Computed values

GGA-PBEsol gives Ba2ZrGeO6 (space group Fm-3m) a mass per unit volume of 6.792 g/cm³, a ⟨dNN⟩ of 2.133 Å, a unit-cell edge length a of 8.056 Å and a mean distance between the germanium site and the 6 closest atoms of 1.934 Å.
vdW-DF-C09 gives SnPtS3Se (space group P3m1) (remark: without LO-TO splitting) a highest optical phonon frequency at Γ of 328 cm⁻¹.
LDA predicts that Ti3Nb2N5 (space group R-3m) (+3.6% shear, axes [11-20] and [0001]) has an electronic DOS in a window of about ±0.2 eV centered on the Fermi energy of 0.415 states/eV per atom, a strain energy Es of 9.466 meV atom⁻¹ and a shear stress σs of 8.738 GPa.
GGA-PBE predicts that Cs2In2Br3F3 (space group R3m) ((0001) in-plane biaxial strain of +3.6%) has a directional harmonic mean hole mass ⟨1/mh*⟩⁻¹ of 1.306 mₑ.
PBE+D3(BJ) predicts that MgZnCu (space group Imma) (under uniaxial strain of +2.4% in the [100] direction) (remark: doubtful) has a strain energy Es of 4.459 meV atom⁻¹.
GGA-PBE predicts that α-Fe2O3 (space group R-3c) ((0001) in-plane biaxial strain of +4.5%) has a net spin moment of 0.0 μ_B/atom. Experimentally, unstrained Fe2O3 (α (hematite), R-3c) has a saturation moment per atom of 0.002 μB (in a saturating field, along perpendicular to [111], weak ferromagnetic moment of canted antiferromagnet).
GGA-PBEsol predicts that In3AlN3Sb (space group Pm) has an electronic DOS in a window of about ±0.2 eV centered on the Fermi energy of 0.161 states/eV per atom.
GGA-PBEsol gives TaN (space group P63/mmc) a mass per unit volume of 15.24 g/cm³, a ⟨dNN⟩ of 2.208 Å, a unit-cell edge length a of 2.907 Å, a cell length c of 11.61 Å and a mean distance between the tantalum site and the 6 closest atoms of 2.219 Å. In the lab, TaN (ε, hexagonal, P-62m) shows a density of 13800 kg/m³.
PET-OMat-S (machine-learned potential) gives In3Al2P5 (space group R3m) a K0 of 67 GPa.
r²SCAN predicts that YScAlInN4 (space group Cm) (+2.4% [001] uniaxial strain, lateral dimensions fixed) (remark: doubtful) has a directional harmonic mean hole mass ⟨1/mh*⟩⁻¹ of 0.543 mₑ.
AM05 gives Sc2AlN3 (space group P-3m1) a mean atomic volume of 10 Å³ per atom.
GGA-PBEsol gives PbTiO3 (space group Amm2) (on the lattice of BaTiO3) a calculated minimum direct energy gap of 2.392 eV.
GLLB-SC gives ordered Ge0.5Si2.5N4 (space group Pm) a directional harmonic mean hole mass ⟨1/mh*⟩⁻¹ of 1.180 mₑ.
GGA-PBE gives YPbPS (space group P4/mmm) a formation energy of -1.1 eV per atom.
PET-OMat-S (machine-learned potential) gives YInNi2O6 (space group R3) (remark: without LO-TO splitting) a highest optical phonon frequency at Γ of 547 cm⁻¹.
PBE+D3(BJ) predicts that ScSb3Se3Te3 (space group Cm) has a unit-cell edge length a of 14.03 Å, a b lattice parameter of 3.997 Å, a cell length c of 10.15 Å, a mass per unit volume of 6.009 g/cm³, a ⟨dNN⟩ of 2.763 Å and a β (conventional cell) of 91.89 degrees.
LDA gives HfCo2 (space group Fd-3m) (at a pressure of 9 GPa) (remark: without LO-TO splitting) a highest optical phonon frequency at Γ of 368 cm⁻¹.
MACE-MPA-0 (machine-learned potential) predicts that ordered MnGa0.5Al0.5In (space group P4mm) (remark: not the ground state) has a lowest q = 0 optical phonon frequency ν_opt (minus sign if imaginary) of 72.38 cm⁻¹.
GGA-PBEsol gives Pb2Ir2O5 (space group P4/mmm) a mean atomic volume of 14 Å³ per atom.
r²SCAN predicts that RuNbO4 (space group I-4m2) has an electronic DOS in a window of about ±0.2 eV centered on the Fermi energy of 0.315 states/eV per atom, a spin polarisation of the electronic states near the Fermi level of -83.63 %, a highest spin magnetic moment among all atomic sites of 0.631 μB and a total energy with respect to the Cmmm structure of 92.21 meV atom⁻¹.
SevenNet-l3i5 (machine-learned potential) gives K2PbSnO3 (space group C2) ((001) in-plane biaxial strain of -1%) a strain energy Es of 0.511 meV atom⁻¹ and an average in-plane normal stress (+ tensile, − compressive) of -0.372 GPa.
MACE-MPA-0 (machine-learned potential) predicts that Zr5Bi3P (space group P63/mcm) has a lowest q = 0 optical phonon frequency ν_opt (minus sign if imaginary) of 65.26 cm⁻¹.
PET-MAD-S 1.6 (machine-learned potential) predicts that TlY2CuS4 (space group Cmcm) has a mean atomic volume of 23 Å³ per atom.
r²SCAN predicts that ScBiAl2O6 (space group P4/mmm) has a calculated energy band gap of 2.7 eV.
r²SCAN predicts that ordered Hf1.5Zr1.5Al3C5 (space group P3m1) ((11-20) in-plane biaxial strain of +4.5%) has a unit-cell edge length a of 3.430 Å, a cell length c of 28.72 Å, a mass per unit volume of 6.398 g/cm³, a ⟨dNN⟩ of 2.161 Å, a minimum first-shell coordination distance d_min of Zr of 2.322 Å and a longest Zr–X distance (X = first-shell neighbor) of 2.662 Å.
PET-OMAD-S (machine-learned potential) predicts that SnGeSb4Te8 (space group Cm) (remark: without LO-TO splitting) has a highest optical phonon frequency at Γ of 158 cm⁻¹.
GGA-PBEsol gives NaBiTi2O6 (space group C2/m) a calculated energy band gap of 2.7 eV. Experiment gives Bi0.5Na0.5TiO3 (rhombohedral perovskite, R3c) a band gap of 3.07 eV (powder, UV-vis absorption).
GGA-PBEsol gives a sheet of CoF2 a work function of 5.9 eV.
GGA-PBEsol predicts that Ga2Al4As3Sb3 (space group Cm) (+0.75% biaxial strain in the (100) plane) has a longest Sb–X distance (X = first-shell neighbor) of 2.679 Å and a lattice strain Δd/d0 of the (100) planes of -0.749 %.
r²SCAN predicts that Ni3S4 (space group Fd-3m) has an electronic DOS in a window of about ±0.4 eV centered on the Fermi energy of 0.530 states/eV per atom.
GGA-PBE predicts that ZrTa3Si4 (space group Pmm2) has an electronic DOS in a window of about ±0.2 eV centered on the Fermi energy of 0.468 states/eV per atom.
GGA-PBEsol gives GaIn6P7 (space group R3m) an average electron effective mass of 0.06 mₑ.